Calculations on VFeRhPt (Pmmm) (-0.5% uniaxial strain along [001]) with r²SCAN (remark: doubtful) yield a calculated Eg of 0.00 eV.
Calculations on rock salt mercuric sulfide (Fm3̄m, no. 225) with LAK yield a calculated Eg of 0.00 eV. As measured, HgS (P3221) has a band gap of 2.27 eV (roughly, an optical gap, at an unstated temperature).
With HSE, we obtain for AlLuB₂O₆ (R3̄, no. 148) a calculated Eg of 7.76 eV.
Calculations on Nb3RuN4 (P-3m1) with HSE yield a calculated Eg of 0.00 eV.
With GLLB-SC, we obtain for V2MoO8 (Cmm2) (+2% biaxial strain in the (001) plane) a calculated Eg of 2.17 eV.
Calculations on Zn₃BeTe₄ (I4̄2m, no. 121) (-2% (001) biaxial strain) with WC yield a calculated Eg of 1.73 eV.
With GGA-PBEsol, we obtain for Ag (Fm-3m) (+3% biaxial strain in the (111) plane, other dimensions held) a calculated Eg of 0.00 eV. In the lab, unstrained Ag (Fm-3m) shows a band gap of 0 eV (a metal, no gap).
Calculations on CoIrNb (P6₃/mmc, no. 194) (ε_[112̄0] = +3.6%, uniaxial) with MS-PBEl yield a calculated Eg of 0.00 eV.
Calculations on diantimony trioxide (P2₁/c, no. 14) with evGW0@r2SCAN yield a calculated Eg of 3.52 eV. In the lab, Sb2O3 (phase not stated) shows a band gap of 4.2 eV.
With LDA, we obtain for GeSi₅ (Imm2, no. 44) a calculated Eg of 0.46 eV.
With GGA-PBEsol, we obtain for PtRuO₄ (Cmmm, no. 65) (+2.4% biaxial strain in (001), no Poisson relaxation) a calculated Eg of 0.00 eV.
Calculations on AuFeMnC (P2/m, no. 10) with LDA yield a calculated Eg of 0.00 eV.
Calculations on SnNiLuLi (F4̄3m, no. 216) (-1% (001) biaxial strain) with HSE yield a calculated Eg of 0.52 eV.
Calculations on GaFe₅ (C2/m, no. 12) (ε_[010] = +1.6%, uniaxial) with HSE yield a calculated Eg of 0.00 eV.
With HSE, we obtain for Sb₄BNAs₄ (I4̄, no. 82) a calculated Eg of 0.18 eV.
With HSE, we obtain for CuCNSe (P6₃mc, no. 186) a calculated Eg of 3.13 eV.
With HSE, we obtain for WInScO₆ (P3̄1c, no. 163) a calculated Eg of 4.11 eV.
Calculations on orthorhombic Sb2Se3 (Pnma) (+2% uniaxial strain along [001], other dimensions held) with B3PW91 yield a calculated Eg of 1.96 eV. When unstrained Sb2Se3 (orthorhombic, Pnma) is measured, the band gap is 1.2 eV (0 K, approximate).
Calculations on CdCu₂SiSe₄ (Pmn2₁, no. 31) (ε_[100] = +2%, uniaxial) with mBEEF yield a calculated Eg of 0.88 eV.
With PBEsol+SOC, we obtain for InLa₅ (P4/mmm, no. 123) a calculated Eg of 0.00 eV.
With HSE, we obtain for GaZnScHf (I4̄m2, no. 119) (keeping the HfTiZnGa lattice) a calculated Eg of 0.00 eV.
With GW (G₀W₀@r2SCAN), we obtain for MgCs₂H₄ (I4/mmm, no. 139) a calculated Eg of 5.22 eV.
With r²SCAN, we obtain for Zn₃CdSSe₃ (P3m1, no. 156) (keeping the MgZn₃SSe₃ lattice) a calculated Eg of 1.48 eV.
With LDA, we obtain for TiMgN₂ (R3̄m, no. 166) (at 4.5 GPa) a calculated Eg of 0.22 eV.
With optB88-vdW, we obtain for AlNbTiC (P3̄m1, no. 164) a calculated Eg of 0.00 eV.
With GGA-PBEsol, we obtain for Cd₂MgS₃ (P3m1, no. 156) (-3% (0001) biaxial strain) a calculated Eg of 1.34 eV.
With DD-r2SCANH, we obtain for AlIn₃O₆ (P6̄m2, no. 187) (uniaxial strain ∥ [112̄0]: +1.6%, transverse dimensions constant) a calculated Eg of 3.46 eV.
Calculations on TiZrTe₄ (P2/m, no. 10) (-1.2% (100) biaxial strain) with HSE06+D3(BJ) yield a calculated Eg of 0.00 eV.
With HSE, we obtain for ilmenite cadmium metastannate a calculated Eg of 2.75 eV. In experiments on it, the band gap is 3.07 eV (ilmenite).
Calculations on HgFeZr₂ (P4/mmm, no. 123) with LDA yield a calculated Eg of 0.00 eV.
With r2SCAN+rVV10, we obtain for WTlOI2Br2 (C2/m) a calculated Eg of 0.00 eV.
Calculations on HgZr₂N (Cmcm, no. 63) (keeping the Zr₂ZnN lattice) with HISS yield a calculated Eg of 0.00 eV.